Computed values

compound; space group; system; method; remark; result; experimental value
rutile germanium(IV) oxide; P4_2/mnm, #136; Sb_Ge, dopant: Sb, 12.5%; GGA-PBEsol; doubtful; mean dopant–neighbour distance over the 6 closest atoms 2.022 angstrom; -
C15 ZrMo2; Fd-3m; Hf substituting for Zr, 1 in 8; DFT-LDA; doubtful: it includes the strain energy of another functional's geometry; substitution energy -0.07 eV; -
NbP; I41md; (110) surface, 10.6 Å film; GGA-PBEsol; -; "mean NN distance 2.467 angstrom; slab thickness d between the centres of the outermost atoms 9.463 angstrom; separation of the closest pair of atoms 2.373 angstrom"; -
ordered GaTe0.5Se0.5; R3m, #160; -; HSE06@PBE; -; computed lowest direct bandgap 0.740 eV; GaTe0.5Se0.5 (alloy, monoclinic, C2/m): band gap 1.8 eV (nanostructure, photoluminescence)
LaRuSi3; I4mm, #107; -; GGA-PBE; -; V/N 18.3 Å³/atom; -
zincblende aluminium nitride (110) surface; -; film 6.2 angstroms in thickness; GGA-PBE; -; electron affinity (EA) 3.28 eV; AlN (phase not stated): electron affinity 1.9 eV (clean surface, approximate)
rhombohedral elemental antimony (0001) surface; -; film 14.7 angstroms in thickness; WC; doubtful: the k-mesh, or the interpolation on it, may be too coarse; electronic DOS in a window of about ±0.2 eV centered on the Fermi energy 0.126 states/eV per atom; -
ZrN (zirconium(III) nitride); P6_3/mmc, #194; (10-10)-oriented surface, film 8.2 angstroms in thickness; r2SCAN meta-GGA; -; work function φ 3.61 eV; ZrN (Fm-3m): work function 3.9 eV
GaSe; -; sheet; HSE06 hybrid DFT; -; "computed maximum bandgap in the neighbourhood of the Fermi energy 2.528 eV; computed highest occupied to lowest unoccupied eigenvalue gap 2.528 eV"; -
fluorite-type platinum dialuminide; Fm-3m, #225; -; MACE-MPA-0 (machine-learned potential); -; V/N 17.4 Å³/atom; volume 17.20 Å³/atom (diffraction)
ordered In0.2Al0.8As0.8Sb0.2; Imm2, #44; Ga_Al (site 2 of 4), 1-in-12 replacement; DFT-LDA; -; "cell parameter a 4.112 angstrom; length of lattice vector b 4.112 angstrom; lattice parameter c 29.07 angstrom; mean dopant–neighbour distance over the 4 closest atoms 2.528 angstrom; atomic volume change ΔΩ/Ω_0 -0.144 %"; -
ordered In0.6Al0.4P; I-4m2, #119; -; GGA-PBEsol; -; electron band mass 0.16 mₑ; -
In2Ga3As5; C2; -; PET-MAD-S 1.6 (machine-learned potential); -; V/N 24.9 Å³/atom; -
Cd2MnS3; Imm2; -; MACE-MPA-0 (machine-learned potential); -; formation energy from the elements -0.63 eV atom⁻¹; -
LiMnAs (100) surface; P4/nmm, #129; film 3.8 angstroms in thickness; MACE-MPA-0 (machine-learned potential); not the ground state; E_surf 0.70 J m-2; -
ordered Mo0.5W0.5Se2; P-6m2, #187; Bi_Se (next to 3 Mo), 1-in-16 replacement; MACE-MPA-0+D3(BJ) (machine-learned potential); -; substitution energy 1.74 eV; -
ordered Ag2PbSi0.5Ge0.5S4; C2, #5; -; GGA-PBEsol; -; "mean bond length at the Ge site for 4-fold coordination 2.266 angstrom; mean bond length at the Si site for 4-fold coordination 2.153 angstrom"; -
zincblende gallium bismide (110) surface; -; film 9.0 angstroms in thickness; GGA-PBEsol; -; ionization potential (IP) 4.09 eV; -
ScInN2; P3m1; Ti substituting for In (site 1 of 3), 1 in 9; GGA-PBEsol; doubtful; "total spin moment m_s of the cell 0.113 Bohr magnetons; maximum local spin moment 0.040 Bohr magnetons"; -
Sr3P4; P1, #1; neutral v_P (8-fold site), 28-atom simulation cell; r2SCAN meta-GGA; -; "average outward breathing displacement of the defect's nearest neighbours 0.020 angstrom; maximum change in position of a host atom 0.127 angstrom"; -
SnSe2 (stannic selenide); -; two-dimensional crystal; GGA-PBE; -; ionization potential (IP) 5.91 eV; -
Si4GeC3; P-43m, #215; neutral Si_Ge, 32-atom simulation cell; GGA-PBE; -; electronic DOS in a window of about ±0.4 eV centered on the Fermi energy 0.105 states/eV per atom; -
ordered Ta0.5Nb0.5Ru (110) surface; P4/mmm, #123; film 4.3 angstroms in thickness; PET-MAD-S 1.6 (machine-learned potential); -; E_surf 2.58 J m-2; -
In3AsP2; Cmc2_1, #36; -; GGA-PBEsol; -; formation energy from the elements -0.19 eV atom⁻¹; -
ordered In0.75Al0.25P; I-42m, #121; -; SevenNet-l3i5 (machine-learned potential); -; formation energy from the elements -0.34 eV atom⁻¹; -
ordered Mg0.5Zn0.5GeTe3; Pm, #6; -; GGA-PBEsol; -; formation energy from the elements -0.15 eV atom⁻¹; -
Zn2Al5; C2/m; neutral Al vacancy (next to 10 Al and 2 Zn), 35-atom cell; GGA-PBE; -; electronic DOS in a window of about ±0.4 eV centered on the Fermi energy 0.385 states/eV per atom; -
Cd2SSe; R-3m; neutral S vacancy, 28-atom cell; GGA-PBE; -; electronic DOS in a window of about ±0.4 eV centered on the Fermi energy 0.125 states/eV per atom; -
ordered W0.5Mo0.5Ge0.5Si1.5 (010) surface; Amm2, #38; film 9.1 angstroms in thickness; GGA-PBE; doubtful: it includes the strain energy of another functional's geometry; E_surf 2.05 J m-2; -
Na3BiO4 (100) surface; I-42m, #121; film 13.1 angstroms in thickness; HSE06@PBE; -; computed E_gap 2.35 eV; bulk Na3BiO4 (monoclinic, P2/c): band gap 2.61 eV (powder)
InS (indium(II) sulfide); P-6m2, #187; two-dimensional crystal, 2 monolayers; HSEsol; -; ionization potential (IP) 6.63 eV; -
TaSnS3Se; Pm, #6; Sb_Sn, 1-in-4 replacement; r2SCAN+D3(BJ); -; substitution energy 0.39 eV; -